Calculated properties

Q: What does HSE give for BaGeTe2 (C2/c, no. 15)?
A: The computed lowest direct bandgap is 2.20 eV, the computed band gap in the presence of spin-orbit coupling is 1.94 eV and the computed smallest direct gap including spin–orbit coupling (SOC) is 2.14 eV.

Q: What does HSE give for BiSiTe3 (P-31m, no. 162)?
A: The computed lowest direct bandgap is 1.26 eV, the computed band gap in the presence of spin-orbit coupling is 0.35 eV and the computed smallest direct gap including spin–orbit coupling (SOC) is 0.35 eV.
As measured, BiSiTe3 (R-3) has a band gap of 0.25 eV (infrared absorption edge).

Task: estimate the HSE result for LAO (I4/mcm, no. 140).
Answer: computed lowest direct bandgap 5.02 eV and computed band gap in the presence of spin-orbit coupling 4.94 eV
Experiment gives LaAlO3 (perovskite, R-3c) a band gap of 5.6 eV.

Task: estimate the r2SCAN+U result for WPtCuO6 (Pc, no. 7).
Answer: computed lowest direct bandgap 1.28 eV and computed band gap in the presence of spin-orbit coupling 1.20 eV

Task: estimate the HSE result for C16H14O2 (P2_12_12, no. 18).
Answer: computed lowest direct bandgap 4.24 eV and computed band gap in the presence of spin-orbit coupling 4.24 eV

Task: estimate the HSE result for VBa3BS7 (Pnma, no. 62).
Answer: computed lowest direct bandgap 2.26 eV and computed band gap in the presence of spin-orbit coupling 2.24 eV

Q: What does HSE give for Cd2Rb2Po2S (C2/m, no. 12)?
A: The computed lowest direct bandgap is 1.68 eV, the computed band gap in the presence of spin-orbit coupling is 1.06 eV and the computed smallest direct gap including spin–orbit coupling (SOC) is 1.06 eV.

Task: estimate the HSE result for SeF (P1).
Answer: computed lowest direct bandgap 2.65 eV, computed band gap in the presence of spin-orbit coupling 2.44 eV and computed smallest direct gap including spin–orbit coupling (SOC) 2.52 eV